Simulation summary

LiScF4 (lithium scandium fluoride) (I4/mcm, #140) was studied in DFT-r2SCAN, where its calculated band gap equals 6.61 eV.
In experiments on SnBaO3 (Pm-3m), the density is 7.24 g/cm³ (cubic, 298 K). cubic SnBaO3 was studied in DFT-r2SCAN, where its ρ equals 7.16 g/cc, its E_compound − E_competing phases equals -36 meV atom⁻¹ and its cohesion energy equals 5.23 eV atom⁻¹.
In3AsTe3 (Amm2, #38) was studied in DFT-HSE06, where its formation energy equals -0.40 eV atom⁻¹.
Within a calculation of masses (PBEsol's bands fitted to HSE06's, with spin-orbit coupling only for holes), CaCsICl2 (Cmcm, #63) (carriers: both) is found to have a min[E_CB2(k) − E_CB1(k)] for k near the CBM (HSE06) of 0.21 eV, an avg. m_h* at the HSE06 level of 1.11 m_0, a smallest eigenvalue of the HSE06 hole effective mass tensor of 0.41 m_0, a valence-band DOS effective mass m_d* from HSE06 of 3.06 m_0, an assured m*_DOS,h (HSE06) of 3.06 m_0 and a N_v*K* for holes (HSE06) of 4.6.
Within DD-r²SCANH with spin-orbit coupling, AlTaO4 (Pbcn) is found to have a DD-r²SCANH direct–fundamental gap difference E_g,dir − E_g of 0.04 eV.
intermetallic ZnInGa2Sn (I4mm, #107) was studied in DFT-r2SCAN, where its net magnetic moment μ equals 0.00 μB/atom.
CsInTe2 (I4/mcm) was studied in r²SCAN+rVV10, where its ρ equals 5.38 g/cc, its E_compound − E_competing phases equals -72 meV atom⁻¹ and its cohesion energy equals 3.03 eV atom⁻¹.
Pb3TlSe3S (Pm-3m, #221) was studied in DFT-r2SCAN, where its net magnetic moment μ equals 0.00 μB/atom.
When B2O3 (hexagonal, P3121) is measured, the formation enthalpy is -1272.8 kJ/mol (298 K). B2O3 (Fdd2) was studied in DFT-r2SCAN, where its formation energy equals -2.49 eV atom⁻¹.
Within DFT-r2SCAN, beta-LuBO3 is found to have a high-frequency dielectric constant of 3.26, a frequency of the lowest Γ-point optical mode of 104 cm⁻¹ and a frequency of the highest optical mode at the Γ point (LO–TO splitting included) of 1377 cm⁻¹.
In experiments on HfSiO4 (phase not stated), the electronic permittivity is 3.8. scheelite-type HfSiO4 (I41/a) was studied in DFT-r2SCAN, where its high-frequency dielectric constant equals 4.02, its frequency of the lowest Γ-point optical mode equals 151 cm⁻¹, its frequency of the highest optical mode at the Γ point (LO–TO splitting included) equals 1026 cm⁻¹ and its mean polar phonon frequency equals 275 cm⁻¹.
Measurements on CeNbO4 (C2/c) find a band gap of 3.25 eV (monoclinic fergusonite, powder, 300 K, diffuse reflectance). CeNbO4 (C2/c) was studied in DFT-HSE06, where its calculated minimum vertical gap between the valence and conduction bands equals 2.91 eV.